formula & symmetry & system & method & theoretical direct band gap [eV] & observed \\
\hline
rock-salt vanadium monoxide & - & - & r2SCANh & 3.25 & - \\
orthorhombic ZnGeN2 & Pna21 & on the r2SCAN structure & DD-r2SCANH with spin-orbit coupling & 3.68 & band gap = 3.2 eV (powder, diffuse reflectance at room temperature) \\
hexagonal yttrium indium oxide & P6$_{3}$cm & - & r2SCAN0 & 5.01 & - \\
BaHgSe$_{2}$ & Pmc2$_{1}$ & at the r2SCAN+rVV10 geometry & r2SCANh & 1.67 & band gap = 1.56 eV (optical diffuse reflectance spectroscopy) \\